DFT results

| crystal | symmetry | system | method | result | experiment |
|---|---|---|---|---|---|
| ScTaH2 | Pmmm | +1.5% biaxial strain in the (001) plane | PBEsol | density of electronic states g(E) within roughly 0.2 eV on either side of the Fermi level 0.409 states/eV per atom; mean Fermi velocity ⟨vF⟩ 3.477 10⁵ m/s; strain-induced change in total energy 3.275 meV atom⁻¹; mean in-plane stress σ∥ (positive = tensile) 2.993 GPa | - |
| AlAsO4 | No. 82 | - | HSE06@PBE | calculated band-gap energy 6.38 eV | - |
| HCrO2 | No. 62 | - | PBE | calculated band-gap energy 1.38 eV | HCrO2 (phase not stated): optical gap 3.0 eV (n-type inner layer of passive film on Cr, pH 8.5 buffer, photocurrent spectroscopy) |
| WTa2CN2 | No. 38 | - | PBE | density of electronic states g(E) within roughly 0.2 eV on either side of the Fermi level 0.054 states/eV per atom | - |
| monoclinic WO3 | P21/c | +2% biaxial strain in the (001) plane | r2SCAN | conduction-band effective mass 0.35 m₀ | unstrained WO3 (P21/c): electron mass 0.9 m_e (298 K, approximate value) |
| WCo | Pm-3m | - | PBEsol | mean atomic volume 13.0 A^3/atom | - |
| alpha-Si3N4 | - | +0.5% (0001) biaxial strain | HSE06@PBE | calculated minimum direct band gap 6.092 eV | unstrained Si3N4 (P31c): optical gap 5.6 eV (powder, diffuse reflectance edge) |
| ZrSnO4 | P-3m1 | - | PBE+D3(BJ) | calculated minimum direct band gap 2.296 eV | - |
| Tl2Sc3La3C2 | No. 115 | -3% (001) biaxial strain | PBEsol | mean atomic volume 21.7 A^3/atom | - |
| Mo2P3F3 | No. 65 | - | r2SCAN | maximum distance from Mo to its first-shell neighbors 2.342 angstrom | - |
| α-Ga2O3 | R-3c | -1.2% biaxial strain in the (0001) plane | r2SCAN | mean atomic volume 9.5 A^3/atom | unstrained Ga2O3 (C2/m): volume 10.44 Å³/atom (273 K, diffraction) |
| Fe2HfBaSi2 | No. 99 | - | PBE | lowest zone-center optical phonon frequency (negative if imaginary) 78.98 cm^-1 | - |